formula & space group & system & functional & result & measured \\
\hline
MgAl$_{2}$GeN$_{4}$ & I-42m, No. 121 & +1.5% biaxial strain parallel to (100) & TPSS & computed direct gap E$_{g}$,dir 3.200 eV & - \\
ordered Ga$_{0.4}$Al$_{0.6}$N & Imm2, No. 44 & - & GGA-PBEsol & computed direct gap E$_{g}$,dir 3.020 eV & Ga0.4Al0.6N (alloy, wurtzite, P63mc): band gap 4.72 eV (film, 295 K, optical transmission) \\
Al$_{5}$P$_{2}$AsBi$_{2}$ & I-4m2, No. 119 & - & evGW0@r²SCAN & computed direct gap E$_{g}$,dir 1.074 eV & - \\
HfO2 & Pca21 & - & HSE & computed direct gap E$_{g}$,dir 6.253 eV & HfO2 (phase not stated): smallest direct gap 5.9 eV \\
Cs2LiSb & F-43m & - & HSE & computed direct gap E$_{g}$,dir 1.540 eV; hole effective mass (harmonic mean over directions) 0.776 m_e & - \\
Cd2HgZnS4 & R3m & +1% uniaxial strain along [1-100] & DSH+SOC & computed direct gap E$_{g}$,dir 1.927 eV & - \\
ordered Sc$_{0.5}$Ga$_{0.5}$N & P4mm, No. 99 & at the lattice parameters of ScAlN$_{2}$ & HSE & computed direct gap E$_{g}$,dir 1.411 eV & - \\
NaAg3ZrSe4 & P-43m & +1% biaxial strain in the (111) plane & optB88-vdW & computed direct gap E$_{g}$,dir 1.482 eV & - \\
ordered Ag$_{2}$ZnSiSe$_{1.5}$S$_{2.5}$ & P1, No. 1 & ε_[100] = +4.5%, uniaxial & HSE & computed direct gap E$_{g}$,dir 2.470 eV & - \\
Sr$_{4}$AsBiO & I4mm, No. 107 & at the lattice parameters of Sr$_{4}$SbBiO & r²SCAN+D3(BJ)-ATM & computed direct gap E$_{g}$,dir 1.547 eV & - \\
RbPtO$_{6}$I & P312, No. 149 & at the lattice parameters of KPtO$_{6}$I & GW (G₀W₀@PBEsol) & computed direct gap E$_{g}$,dir 4.007 eV & - \\
RbNaPH & P3m1, No. 156 & at the lattice parameters of KNaPH & HSE & computed direct gap E$_{g}$,dir 2.380 eV & - \\